Experimentally, Si (diamond, Fd-3m) has a band gap of 1.11 eV (298 K).
Q: What does evGW@r2SCAN give for Si (space group C2/m)?
A: The computed energy gap is 0.90 eV.

In experiments on AgCNS (C2/c), the band gap is 3.4 eV (powder, nanostructure, diffuse reflectance).
Q: What does evGW0@r2SCAN give for orthorhombic AgCNS (+2% uniaxial strain along [001], other dimensions held)?
A: The computed energy gap is 4.03 eV.